First-principles data

[r2SCAN+D3(BJ)] SrCaP (P2/m): density of states within about 0.4 eV of the Fermi level = 0.456 states/eV per atom, highest zone-centre vibration of the computed cell = 288.6 cm⁻¹, energy of mixing from Sr2P and Ca2P in the R-3m structure = 2.935 meV/atom
[N12] W3Ta8Mo (Immm), at 4 GPa: density of states within about 0.4 eV of the Fermi level = 0.934 states/eV per atom
[PBEsol+SOC] CoNi2Ga (P4/mmm, no. 123): density of states within about 0.4 eV of the Fermi level = 1.214 states/eV per atom, largest spin moment on one atom = 1.308 μB, largest orbital moment on one atom, in size = 0.100 μB
[WC] Hf2TaNb3N6 (R32, no. 155): density of states within about 0.4 eV of the Fermi level = 0.316 states/eV per atom
[AM05] Cd3FeCu2O6 (C2/m, no. 12): density of states within about 0.4 eV of the Fermi level = 0.255 states/eV per atom, spin polarisation near the Fermi level = -46.65 %, largest spin moment on one atom = 2.761 μB
[HSE] PtPdNi2 (Cmmm, no. 65): density of states within about 0.4 eV of the Fermi level = 0.372 states/eV per atom, spin polarisation near the Fermi level = -49.16 %, largest spin moment on one atom = 1.355 μB
[TM] Ni5AuSn6 (R-3), at 12 GPa: density of states within about 0.4 eV of the Fermi level = 0.422 states/eV per atom
[GGA-PBEsol] ZrNbGe (I4/mmm): density of states within about 0.4 eV of the Fermi level = 0.533 states/eV per atom, highest zone-centre vibration of the computed cell = 293.6 cm⁻¹
[r2SCAN+D3(BJ)] SnZr3SeTe7 (Pm, no. 6): density of states within about 0.4 eV of the Fermi level = 0.253 states/eV per atom
[r²SCAN] ZnTa3B8 (P6/mmm, no. 191): density of states within about 0.4 eV of the Fermi level = 0.230 states/eV per atom
[r²SCAN] NiSiP2 (C2): density of states within about 0.4 eV of the Fermi level = 0.393 states/eV per atom
[rSCAN] PVO4 (I41/amd, no. 141): density of states within about 0.4 eV of the Fermi level = 0.247 states/eV per atom, spin polarisation near the Fermi level = 100 %, largest spin moment on one atom = 1.943 μB [experiment: PVO4 (Cmcm): ordered moment = 0.8 μB (for V, at 2 K, by neutron diffraction, on a powder)]
[HSE] V2MoZn (Immm, no. 71): density of states within about 0.4 eV of the Fermi level = 0.531 states/eV per atom, highest zone-centre vibration of the computed cell = 292.9 cm⁻¹
[MS1] TaHfSe4 (P2/m, no. 10): density of states within about 0.4 eV of the Fermi level = 0.367 states/eV per atom
[r²SCAN] Ca2Co4Si2GeSb (Amm2, no. 38): density of states within about 0.4 eV of the Fermi level = 0.521 states/eV per atom, highest zone-centre vibration of the computed cell = 396.6 cm⁻¹, energy of mixing from CaCo2SiGe and CaCo2SiSb in the I4mm structure = 10.31 meV/atom
[GGA-PBEsol] La2Cr4SiGe3C2 (I4mm): density of states within about 0.4 eV of the Fermi level = 0.717 states/eV per atom, spin polarisation near the Fermi level = 4.69 %, largest spin moment on one atom = 0.445 μB
[BEEF-vdW] Pb4GeCSn2 (R3m, no. 160): density of states within about 0.4 eV of the Fermi level = 0.420 states/eV per atom
[HSE] L12 Fe3Pt (Pm-3m): density of states within about 0.4 eV of the Fermi level = 0.632 states/eV per atom, spin polarisation near the Fermi level = -73.61 %, largest spin moment on one atom = 3.315 μB [experiment: ordered moment = 2.7 μB (ordered fcc, for Fe)]
[GGA-PBEsol] CaY2Cu2Au (I4mm), on the lattice of CaY2Pt2Au: density of states within about 0.4 eV of the Fermi level = 0.641 states/eV per atom
[LDA] Sc6AlSnC2 (Fm-3m, no. 225): density of states within about 0.4 eV of the Fermi level = 0.335 states/eV per atom, shear modulus (Hill average) = 93.57 GPa, Young's modulus (Hill average) = 220.9 GPa, highest zone-centre vibration of the computed cell = 555.9 cm⁻¹, Poisson's ratio (Hill average) = 0.180, longitudinal speed of sound in a polycrystal = 7.552 km/s
[LDA] Mo4S2Se5Te (P3m1, no. 156), on the lattice of Ti4S2Se5Te: density of states within about 0.4 eV of the Fermi level = 0.705 states/eV per atom
[WC] Ca2Pt2Ga (C2/m): density of states within about 0.4 eV of the Fermi level = 0.429 states/eV per atom
[HSE] B3N2Sb (P-4m2): density of states within about 0.4 eV of the Fermi level = 0.140 states/eV per atom
[GGA-PBEsol] Mn3CrAl2B4 (Cm): density of states within about 0.4 eV of the Fermi level = 0.606 states/eV per atom, spin polarisation near the Fermi level = 5.91 %, shear modulus (Hill average) = 174.6 GPa, Young's modulus (Hill average) = 422.6 GPa, highest zone-centre vibration of the computed cell = 924.8 cm⁻¹, largest spin moment on one atom = 0.122 μB